At the GLLB-SC level, orthorhombic ordered Hg0.5Zn0.5S (Pna21) shows a band gap calculated with the GLLB-SC functional of 1.65 eV.
At the GLLB-SC level, orthorhombic MgSb2S4 (Pnma) shows a band gap calculated with the GLLB-SC functional of 2.32 eV.
According to GLLB-SC, beta-NaFeO2-type LiGaSe2 has a band gap calculated with the GLLB-SC functional of 3.66 eV. In experiments on it, the band gap is 3.66 eV (at 80 K, from the optical absorption edge, on a single crystal).